{"compound": "TiWP2", "space_group": "P-3m1", "method": "PBEsol+SOC", "volume [Å³ per atom]": 14.4}
{"compound": "HfSe2", "space_group": "P21/c", "method": "MACE-MPA-0 (machine-learned potential)", "formation energy [eV per atom]": -1.17}
{"compound": "Cd2ZnSe3", "space_group": "Imm2", "method": "r²SCAN", "lowest optical phonon at the zone centre (negative if imaginary) [cm⁻¹]": 43.02, "mean lattice thermal conductivity at 300 K [W/(m K)]": 5.892, "mean lattice thermal conductivity at 300 K with a single isotope of each element [W/(m K)]": 6.010, "measured": "Cd2ZnSe3 (alloy, P63mc): thermal conductivity = 2.449 W/(m K) (295 K, photopyroelectric diffusivity and effusivity)"}
{"compound": "MgZn2In2O6", "space_group": "R3m", "method": "r²SCAN", "lattice constant a [Å]": 3.416, "lattice constant c [Å]": 41.55, "density [g/cm³]": 5.705, "mean distance to the nearest neighbour [Å]": 1.999, "shortest distance from O to its first shell of neighbours [Å]": 1.928, "longest distance from O to its first shell of neighbours [Å]": 2.215}
{"compound": "CdHgTe2", "space_group": "P-4m2", "method": "r²SCAN", "computed band gap [eV]": 0.28}
{"compound": "SrAu4In", "space_group": "F-43m", "method": "HISS+SOC", "computed band gap [eV]": 0.00}
{"compound": "Sr2ZnSeO6", "space_group": "Fm-3m", "method": "r²SCAN", "remark": "doubtful", "hole mass (harmonic mean over directions) [m_e]": 1.138}
{"compound": "BaLaCoO4", "space_group": "I4mm", "method": "GGA-PBEsol", "lowest optical phonon at the zone centre (negative if imaginary) [cm⁻¹]": 98.34}
{"compound": "HfSi4C5", "space_group": "P3m1", "method": "GGA-PBEsol", "hole mass (harmonic mean over directions) [m_e]": 0.708}
{"compound": "SrCa2LiN", "space_group": "P4/mmm", "system": "on the lattice of SrCa2AgN", "method": "GGA-PBEsol", "phonon-limited resistivity at 300 K [μΩ cm]": 23.6}
{"compound": "zinc-blende BeSe", "space_group": "F-43m", "method": "HSE06+D3(BJ)", "remark": "doubtful: it includes the strain energy of another functional's geometry", "formation energy [eV per atom]": -0.93}
{"compound": "PbHgSeTe", "space_group": "Cm", "method": "GGA-PBEsol", "formation energy [eV per atom]": -0.23}
{"compound": "MgSc2SnN4", "space_group": "I-42m", "method": "GGA-PBEsol", "volume [Å³ per atom]": 14.1}
{"compound": "Mo2NiGa", "space_group": "F-43m", "system": "on the lattice of Fe2NiGa", "method": "r2SCAN-L", "magnetic moment [μB per atom]": 0.11}
{"compound": "Rb2Sc2F4Br3Cl", "space_group": "I4mm", "method": "LDA", "volume [Å³ per atom]": 23.1}
{"compound": "BaIrGa2", "space_group": "R-3m", "method": "r²SCAN", "formation energy [eV per atom]": -0.58}
{"compound": "RbKCaH4", "space_group": "I4mm", "system": "+3.6% shear strain between [001] and [100]", "method": "PBEsol+D3(BJ)", "energy relative to the unstrained cell [meV/atom]": 0.850, "shear stress [GPa]": 0.402}
{"compound": "SnGeO4", "space_group": "Cmmm", "system": "-1.5% biaxial strain in the (001) plane", "method": "evGW@r2SCAN", "computed smallest direct gap [eV]": 3.955}
{"compound": "ZrPtAg", "space_group": "I4mm", "method": "GGA-PBEsol", "formation energy [eV per atom]": -0.67}
{"compound": "Sn3Ge6Si", "space_group": "R3m", "method": "r2SCAN+rVV10", "volume [Å³ per atom]": 25.8}
{"compound": "KCu3O2", "space_group": "P2", "method": "HSE", "computed smallest direct gap [eV]": 2.494}
{"compound": "Al3SbS4Se2", "space_group": "Cm", "method": "LDA", "volume [Å³ per atom]": 24.4}
{"compound": "RhPt2Mg3", "space_group": "P4/mmm", "method": "optB88-vdW", "density of states within about 0.2 eV of the Fermi level [states/eV per atom]": 0.284}
{"compound": "3R-ZnIn2S4", "system": "+1.5% biaxial strain in the (0001) plane", "method": "DD-RSH-CAM", "computed smallest direct gap [eV]": 1.487, "measured": "unstrained ZnIn2S4 (R3m): band gap = 2.86 eV (single crystal, optical absorption at room temperature)"}
{"compound": "Sn5Si3", "space_group": "Cm", "method": "PET-OMAD-S (machine-learned potential)", "volume [Å³ per atom]": 28.7}
{"compound": "LaNi2As2", "space_group": "Fmmm", "method": "HISS+SOC", "computed band gap [eV]": 0.00}
{"compound": "Cd3ZnSTe3", "space_group": "P3m1", "method": "r²SCAN", "lowest optical phonon at the zone centre (negative if imaginary) [cm⁻¹]": 25.10, "mean lattice thermal conductivity at 300 K [W/(m K)]": 4.195, "lattice thermal conductivity across the c axis at 300 K [W/(m K)]": 4.588, "lattice thermal conductivity along the c axis at 300 K [W/(m K)]": 3.410, "mean lattice thermal conductivity at 300 K with a single isotope of each element [W/(m K)]": 4.265}
{"compound": "Ta2PtPd", "space_group": "Cmmm", "method": "r2SCAN+rVV10", "computed band gap [eV]": 0.00}
{"compound": "CuGaW2O6", "space_group": "R3", "method": "r²SCAN", "density of states within about 0.2 eV of the Fermi level [states/eV per atom]": 0.519}
{"compound": "LaAuAl", "space_group": "P-62m", "method": "GGA-PBEsol", "density of states within about 0.2 eV of the Fermi level [states/eV per atom]": 0.508, "shear modulus (Hill average) [GPa]": 34.55, "Young's modulus (Hill average) [GPa]": 90.93, "elastic constant C11 [GPa]": 110.9, "elastic constant C12 [GPa]": 44.88, "elastic constant C13 [GPa]": 81.46}
{"compound": "Cd2HgZn3S6", "space_group": "P3m1", "method": "GGA-PBEsol", "computed smallest direct gap [eV]": 0.812}
{"compound": "NaAlSbH", "space_group": "P63mc", "method": "r²SCAN", "formation energy [eV per atom]": -0.38}